DFT results

ZrSSe, isolated sheet, isotropic in-plane strain of +1.5% | GLLB-SC | mh* (harmonic average over directions): 0.280 m0
MgCdZn2O4 in Cm, +1% biaxial strain in the (001) plane | GGA-PBE | average electron effective mass: 0.16 m0
B1 RbCl, pressure: 1 GPa | MS2 (remark: without LO-TO splitting) | highest Γ-point phonon frequency: 132 1/cm [experiment: RbCl (Fm-3m): highest zone-centre phonon = 118 cm⁻¹ (film, far-infrared transmission)]
ordered MnS0.5Te0.5 in P3m1, fixed Cd2STe cell | r²SCAN | magnetic moment per atom: 2.50 μ_B/atom
HfSe2, isolated sheet, isotropic in-plane strain of +4% | GGA-PBEsol | electron affinity (EA): 4.91 eV
Ba4Y2ScInSe10 in Cm | PET-OMat-S (machine-learned potential) | formation energy per atom: -1.77 eV/atom
tetragonal KHF2 | GGA-PBEsol | lowest zone-center optical phonon frequency (negative if imaginary): 101.4 1/cm | mean high-frequency relative permittivity: 1.939 | orientationally averaged refractive index in the long-wavelength limit: 1.392 | ne − no: -0.024 [experiment: refractive index = 1.327 (at 589 nm, least principal value)]
Mn2ZrSnO6 in R3 | GGA-PBE | cell volume per atom: 12.2 Å³/atom
ordered Ta0.5Nb0.5C in P-6m2, uniaxially strained by +2% along [11-20] | PET-OMat-S (machine-learned potential) | E_strain: 0.697 meV per atom | stress along the uniaxial loading direction (positive for tension): 1.048 GPa
LiBaBi in P-6m2 | PET-MAD-S 1.6 (machine-learned potential) (remark: without LO-TO splitting) | highest Γ-point phonon frequency: 318 1/cm
Ba2CaWS6 in I4/m, (001) biaxial strain, ε∥ = -3%, ε⊥ = 0 | GGA-PBE | calculated minimum vertical band gap: 0.517 eV
TiCl4 in P2/c, fixed HfCl4 cell | GGA-PBE (remark: doubtful) | average electron effective mass: 6.59 m0
BaSrHfTiO6 in P4/nmm | GGA-PBEsol (remark: doubtful) | mh* (harmonic average over directions): 1.207 m0
Sn2HfS6 in P-3m1 | PBE+D3(BJ) | lowest zone-center optical phonon frequency (negative if imaginary): 20.45 1/cm | mean high-frequency relative permittivity: 8.152 | orientationally averaged refractive index in the long-wavelength limit: 2.855
ordered Ge0.5Si0.5O2 in Cm, (100)-plane biaxial strain: -3% | GGA-PBE | lattice constant a: 9.896 angstrom | lattice parameter b: 10.20 angstrom | lattice constant c: 4.984 angstrom | volumetric mass density: 2.466 g/cm^3 | mean nearest-neighbor separation: 1.671 angstrom | minimum first-shell distance around Si: 1.632 angstrom
Pb2CGe in R3m | PET-MAD-S 1.6 (machine-learned potential) | c44: 22.27 GPa | VRH Poisson's ratio: 0.313 | polycrystalline longitudinal sound velocity: 3.209 km s⁻¹ | aggregate shear-wave velocity VS: 1.674 km s⁻¹ | ΘD (elastic): 190.0 K